Computed values

Compound & Symmetry & Case & observed & Functional & Remark & Result \\
\hline
tetragonal Ir₂BaBAs & I4mm & - & - & PET-OMat-S (machine-learned potential) & - & bulk elastic modulus 81 GPa \\
trigonal Zn₅Hg₃S₈ & P3m1 & - & - & PET-OMat-S (machine-learned potential) & - & cell volume per atom 22.6 A^3/atom \\
hexagonal SnAgTi₆ & P-6m2 & - & - & PET-OMat-S (machine-learned potential) & - & elastic stiffness coefficient c44 44.89 GPa; ν_H 0.312; longitudinal wave speed c_L in a polycrystal 5.431 km s⁻¹; polycrystalline transverse sound velocity 2.840 km s⁻¹; Debye temperature Θ_D from the average sound velocity 362.8 K \\
triclinic In₂Tl₂BrCl₅ & P1 & - & - & r2SCAN & doubtful & average electron effective mass 0.47 m0 \\
tetragonal GaCo₄Fe₃ & P4/mmm & - & - & HSE06 & - & theoretical band gap 0.00 eV \\
alpha-cristobalite-like carbon dioxide & - & - & CO2 (Pa-3): Poisson's ratio 0.26 (80 K), longitudinal speed of sound 2.9 km/s (80 K, sound velocity measurement by Yamashita and Kato), transverse speed of sound 1.65 km/s (80 K, sound velocity measurement by Yamashita and Kato), Debye temperature 151.8 K (calorimetric, low-temperature limit) & r2SCAN & - & elastic stiffness coefficient c44 205.3 GPa; highest Γ-point phonon frequency of the simulation cell 1259 cm^-1; ν_H 0.118; longitudinal wave speed c_L in a polycrystal 10.23 km s⁻¹; polycrystalline transverse sound velocity 6.731 km s⁻¹; Debye temperature Θ_D from the average sound velocity 1119 K \\
monoclinic Sc₂Y₂Se₃S & Pm & - & - & HSE06 & - & N(E) within ~0.4 eV of E_F 0.233 states/eV per atom; highest Γ-point phonon frequency of the simulation cell 330.2 cm^-1; E_mix (ref. YScSe₂ and YScS₂, both R3m) -16.58 meV atom⁻¹ \\
rhombohedral BiYCd₂O₆ & R3 & - & - & PBEsol+U & - & theoretical E_g (direct) 1.016 eV \\
monoclinic SnPb₂Ba₃S₆ & C2 & - & - & SCAN & - & theoretical band gap 2.18 eV \\
tetragonal Co₄Cr & I4/m & - & - & rVV10 & doubtful: it includes the strain energy of another functional's geometry & formation energy from the elements 0.07 eV/atom \\
rhombohedral Al₂In₃As₅ & R3m & at p = 4 GPa & - & SevenNet-l3i5+D3(BJ) (machine-learned potential) & - & softest optical mode frequency at q = 0 (negative if unstable) 24.74 cm^-1 \\
tetragonal Pd₃Zr & I4/mmm & - & - & EAM (force field) & - & softest optical mode frequency at q = 0 (negative if unstable) 118.1 cm^-1 \\
rhombohedral Zn₃Cd₂MgO₆ & R3 & - & - & PET-OMat-S (machine-learned potential) & - & bulk elastic modulus 107 GPa \\
hexagonal CuAuV₄C₂ & P-6m2 & - & - & SCAN & doubtful: it includes the strain energy of another functional's geometry & formation energy from the elements -0.37 eV/atom \\
monoclinic AgSbSe & C2/m & in the unit cell of AgSbTe & - & r2SCAN+D4+SOC & - & theoretical band gap 0.00 eV \\
tetragonal Ag₂MgSc₃ & P4/mmm & - & - & PET-MAD-S 1.6 (machine-learned potential) & without LO-TO splitting & top zone-centre optical mode 262 cm^-1 \\